Crystal & Symmetry & Case & Method & Volume [Å³/atom] & observed \\
\hline
SrPt3Tl2 & P6/mmm & - & HSE06 & 21.7 & - \\
rhombohedral In5Ga2P3Sb4 & R3m & - & r2SCAN & 29.4 & - \\
rhombohedral CdGaAsSe & R3m & - & r²SCAN+rVV10 & 25.1 & - \\
rhombohedral TlBiS2 & R-3m & at 0.5 GPa & LDA & 25.1 & TlBiS2 (R-3m) at ambient pressure: volume 26.59 Å³/atom (295 K, diffraction) \\
MgNb2Ni3 & P4/mmm & +1.6% biaxial strain in the (001) plane & HSEsol & 13.7 & - \\
trigonal PtSi4C4Sn & P3m1 & +1.5% biaxial strain in the (11-20) plane & PBEsol & 12.9 & - \\
hexagonal Ni2SnSb & P-6m2 & +2.4% biaxial strain in the (0001) plane & LAK & 18.5 & - \\
rhombohedral SrCaPt3Zn & R3m & at 15 GPa & HSE06 & 17.3 & - \\
monoclinic SrSiNb2O8 & C2/m & - & mBEEF & 14.6 & - \\
rhombohedral Si2Te3 & R-3m & - & rev-vdW-DF2 & 26.1 & - \\
La2Co2GeSi & P4mm & - & N12 & 19.3 & - \\
monoclinic Cs2SrMg2S4 & C2/m & -0.8% biaxial strain in the (001) plane & PBEsol & 28.5 & - \\
tetragonal YZrPb & P4/nmm & - & PBEsol & 25.9 & - \\
high-pressure orthorhombic FeP4 & - & - & HSE06 & 13.9 & volume 14.13 Å³/atom (diffraction) \\
PdNiAuIn & Pmmm & - & r2SCAN & 15.6 & - \\
AgCu5 & Pmmm & - & HSEsol & 12.4 & - \\
tetragonal WRuCu2 & I-4m2 & - & r2SCAN & 13.1 & - \\
RaZrO3 & Pm-3m & - & r²SCAN+D3(BJ)-ATM & 15.2 & - \\
hexagonal NbVRuC & P-6m2 & - & HSE06 & 12.3 & - \\
BaZn2AlSn & I4mm & - & LDA & 22.3 & - \\
cubic FrNbN2 & Fd-3m & - & HSE06 & 22.0 & - \\
orthorhombic Al3TaO7 & C222_1 & - & LDA & 9.7 & - \\
monoclinic MnCu2SnTe3Se & Cm & - & PBEsol & 26.7 & - \\
K2CdZnP2 & P-6m2 & - & r2SCAN & 26.2 & - \\